{"formula": "ordered Mg0.5Cd0.5Sn0.5Ge0.5O3", "sg": "#146", "xc": "DFT (PBEsol)", "formation enthalpy [eV/atom]": -1.84}
{"formula": "ordered Hg0.25Zn0.75Se", "sg": "#8", "xc": "DFT (PBEsol)", "formation enthalpy [eV/atom]": -0.53}
{"formula": "Y3TaO7", "sg": "Cmcm", "xc": "MACE-MPA-0+D3(BJ) (machine-learned potential)", "formation enthalpy [eV/atom]": -3.63}
{"formula": "Br4CsKPd", "sg": "#47", "xc": "DFT-LDA", "remark": "doubtful: it includes the strain energy of another functional's geometry", "formation enthalpy [eV/atom]": -1.38}
{"formula": "4H-S2Sn", "sg": "#186", "case": "2D form, number of layers: 1", "xc": "PET-OMat-S+D3(BJ) (machine-learned potential)", "formation enthalpy [eV/atom]": -0.47}
{"formula": "TlGaTeS", "sg": "R3m", "case": "sheet, 1 layer", "xc": "PBE+D3(BJ)", "formation enthalpy [eV/atom]": -0.13}
{"formula": "Na3LiH8N4", "sg": "C2", "xc": "DFT (PBEsol)", "formation enthalpy [eV/atom]": -0.43}
{"formula": "C54 Ge2Ti", "sg": "#70", "xc": "r2SCAN meta-GGA", "remark": "doubtful: it includes the strain energy of another functional's geometry", "formation enthalpy [eV/atom]": -0.39}
{"formula": "FeSeS", "sg": "Pmn21", "xc": "DFT (PBE)", "remark": "doubtful: it includes the strain energy of another functional's geometry", "formation enthalpy [eV/atom]": -0.41}
{"formula": "1T-Se2Ti", "sg": "#164", "case": "2D form, number of layers: 1", "xc": "PBE+D3(BJ)", "formation enthalpy [eV/atom]": -1.00}
{"formula": "thortveitite (O7Sc2Si2)", "xc": "DFT (PBEsol)", "remark": "doubtful: it includes the strain energy of another functional's geometry", "formation enthalpy [eV/atom]": -3.20}
{"formula": "GeLi2O6SiZn", "sg": "#3", "xc": "PBE+D3", "formation enthalpy [eV/atom]": -2.04}
{"formula": "Al5CuMoW", "sg": "#123", "xc": "SCAN", "remark": "doubtful: it includes the strain energy of another functional's geometry", "formation enthalpy [eV/atom]": -0.25}
{"formula": "BiI6Sb", "sg": "#146", "case": "2D form, number of layers: 1", "xc": "PBE+D3", "remark": "doubtful: it includes the strain energy of another functional's geometry", "formation enthalpy [eV/atom]": -0.76}
{"formula": "B2Ir2PdZn", "sg": "#9", "xc": "DFT (PBE)", "formation enthalpy [eV/atom]": -0.30}
{"formula": "ordered Cd0.5Mg0.25Zn0.25Se0.375Te0.625", "sg": "#6", "xc": "r2SCAN meta-GGA", "formation enthalpy [eV/atom]": -0.75}
{"formula": "ordered Ge0.25Si0.75C", "sg": "#8", "xc": "PET-OMat-S (machine-learned potential)", "formation enthalpy [eV/atom]": 0.43}
{"formula": "ordered Zr0.25Ti0.75Ga0.25Al0.75", "sg": "#6", "xc": "r2SCAN meta-GGA", "formation enthalpy [eV/atom]": -0.46}
{"formula": "Sc2CN", "sg": "P4/mmm", "xc": "DFT (PBE)", "formation enthalpy [eV/atom]": -1.02}
{"formula": "ordered Mg0.5Cd0.5In2O4", "sg": "#216", "xc": "SevenNet-l3i5 (machine-learned potential)", "formation enthalpy [eV/atom]": -1.66}
{"formula": "In2AlGaMg2O8", "sg": "Pm", "xc": "DFT-LDA", "remark": "doubtful: it includes the strain energy of another functional's geometry", "formation enthalpy [eV/atom]": -2.42}
{"formula": "alpha-O5V2", "measured": "formation enthalpy -1550 kJ/mol (298 K, Kubaschewski thermochemical tables)", "xc": "DFT-LDA", "remark": "doubtful: it relaxed to a cell whose proportions differ from the given one's by over 8%", "formation enthalpy [eV/atom]": -2.53}
{"formula": "C2PtRb2", "sg": "#164", "xc": "r2SCAN meta-GGA", "formation enthalpy [eV/atom]": -0.21}
{"formula": "ε-Ti2N", "sg": "P42/mnm", "measured": "formation enthalpy -397.4 kJ/mol, or -1.373 eV/atom (handbook value quoted as experimental)", "xc": "MACE-MPA-0 (machine-learned potential)", "formation enthalpy [eV/atom]": -1.35}